DFT results

When In8TeS3Se4 in P3m1 (+2% uniaxial strain along [1-100]) is calculated with PBE+D3(BJ), the mean atomic volume is 29.2 Å^3/atom.
When TiTaSi in F-43m, No. 216 is calculated with MACE-MPA-0 (machine-learned potential), the lowest q = 0 optical phonon frequency ν_opt (minus sign if imaginary) is 133.7 1/cm.
We ran DFT (PBEsol) on Nb2EuO6 in P4/mmm, No. 123 and found that its net magnetization is 0.74 μB per atom.
When orthorhombic NaOH (uniaxially strained by -4.5% along [010]) is calculated with DFT (PBE), the lowest q = 0 optical phonon frequency ν_opt (minus sign if imaginary) is -318.5 1/cm.
In experiments on TiC (Fm-3m), the formation enthalpy is -184.1 kJ/mol (298.15 K, oxygen bomb calorimetry). We ran PET-OMat-S (machine-learned potential) on TiC in P3m1, No. 156 and found that its formation energy per atom is 0.05 eV per atom.
We ran DFT (PBEsol) on ordered AlSe0.25S0.75 in Pm, No. 6 and found that its lowest q = 0 optical phonon frequency ν_opt (minus sign if imaginary) is 65.34 1/cm, its average high-frequency dielectric constant is 6.322 and its mean long-wavelength refractive index is 2.514.
We ran r²SCAN+rVV10 on Ga3InTeSe3 in P3m1, No. 156 and found that its computed direct gap E_g,dir is 0.850 eV.
We ran DFT (r2SCAN) on a sheet of TlI (+2% biaxial strain in its plane) and found that its lowest q = 0 optical phonon frequency ν_opt (minus sign if imaginary) is 19.85 1/cm.
Experimentally, Rb2S (Fm-3m) at ambient pressure has a = 7.65 Å and a density of 2912 kg/m³ (298 K). We ran DFT (PBEsol) on antifluorite Rb2S in Fm-3m (at 3 GPa) and found that its lattice parameter a is 7.359 Å, its ρ_calc is 3.384 g/cc, its mean distance to the closest neighbouring atom is 3.186 Å, its shortest S–neighbor distance in the first coordination shell is 3.186 Å, its distance from S to its farthest first-shell neighbor is 3.186 Å and its volumetric strain is -11.98 %.
In experiments on H2NiO2 (P-3m1), the band gap is 3.5 eV (powder, UV-Vis diffuse reflectance edge). We ran r²SCAN+rVV10 on H2NiO2 in P-3m1 and found that its computed VBM–CBM gap is 2.64 eV.
Experimentally, InN (P63mc) has a volume of 15.39 Å³/atom (diffraction). When InN is calculated with SevenNet-l3i5 (machine-learned potential), the mean atomic volume is 16.1 Å^3/atom.
When Sn2Cd2S3Se in Pm, No. 6 is calculated with rSCAN, the computed VBM–CBM gap is 0.24 eV.
We ran SCAN on a free-standing 2D crystal of TaSnTiTe6 and found that its D(E) averaged from about 0.2 eV below to about 0.2 eV above E_F is 0.349 states/eV per atom.
When zinc-blende BeS in F-43m, No. 216 is calculated with DFT (PBEsol), the effective mass of electrons is 0.36 m_e.
We ran DFT (r2SCAN) on Ca6BiSbN2 in Fm-3m and found that its lowest q = 0 optical phonon frequency ν_opt (minus sign if imaginary) is 81.45 1/cm.
We ran revPBE on NbHfN2 in P-6m2, No. 187 (+0.5% (0001) biaxial strain) and found that its D(E) averaged from about 0.2 eV below to about 0.2 eV above E_F is 0.364 states/eV per atom and its average Fermi velocity is 4.476 10⁵ m/s.